Benchmark for SrCrSi4O10 (P4/ncc)

Lattice constant a. In the lab it is 7.456 Å (single crystal, single-crystal X-ray diffraction). Calculations give 7.441 Å with GGA-PBEsol.

Lattice constant c. Experiment gives 15.541 Å (diffraction). Calculations give 15.65 Å with GGA-PBEsol.

Volume. In the lab it is 13.50 Å³/atom (diffraction). Calculations give 13.54 Å³/atom with HISS, 13.69 Å³/atom with HSE06, 13.59 Å³/atom with r²SCAN, 13.54 Å³/atom with GGA-PBEsol, 14.15 Å³/atom with SevenNet-0 (machine-learned potential) and 13.61 Å³/atom with r²SCAN+U.